First-principles data

Formula  Space group  System  Method  Result  measured
orthorhombic titanium niobium molybdenum silicide (Ti₂NbMoSi₈)  Pmm2, orthorhombic  -  PET-OMat-S (machine-learned potential)  G_Hill 67.20 GPa; Hill Young's modulus EH 174.4 GPa; polycrystalline Poisson's ratio ν (Hill average) 0.298; polycrystalline longitudinal sound velocity 6.928 km/s; aggregate shear-wave velocity VS 3.716 km/s; θD^el 506.9 K  -
monoclinic platinum cobalt boride (PtCoB₂)  P2₁/m, monoclinic  -  DFT (PBE)  electronic density of states near the Fermi level (within about 0.2 eV) 0.510 states/eV per atom  -
sulvanite-type Cu3TaSe4  P-43m  +1.6% uniaxial strain along [111]  LDA+U  V/N 21.4 Å³/atom  -
cubic thallium cerium fluoride (Tl₃CeF₆)  Fm3̄m, cubic  -  DFT (PBEsol)  highest spin moment of any atom 0.648 μ_B  -
hexagonal zirconium aluminum nitride (Zr₄AlN₃)  P6₃/mmc, hexagonal  at 5 GPa  DFT (PBEsol)  dilatation ΔV/V -2.441 %  -
Al2PAs  P-4m2  +1.5% shear strain between [001] and [110]  HSE06 hybrid DFT  calculated VBM–CBM gap 2.21 eV  -
B11 TiAg  P4/nmm  +1.5% biaxial strain in the (001) plane  PW91  V/N 17.6 Å³/atom  unstrained TiAg (P4/mmm): volume = 17.17 Å³/atom (diffraction)
monoclinic hafnium zirconium tungsten carbide (Hf₂ZrWC₄)  C2/m, monoclinic  -1.5% biaxial strain in the (100) plane  r2SCAN meta-GGA  electronic density of states near the Fermi level (within about 0.2 eV) 0.274 states/eV per atom; E_strained − E_unstrained 10.14 meV atom⁻¹; mean in-plane stress σ∥ (positive = tensile) -9.245 GPa  -